Simulation summary

PET-OMAD-S (machine-learned potential) gives fergusonite LaNbO4 [C2/c] (-2% biaxial strain in the (010) plane) a cell volume per atom of 13.7 A^3/atom. Measurements on unstrained LaNbO4 (C2/c) find a volume of 13.85 Å³/atom (diffraction).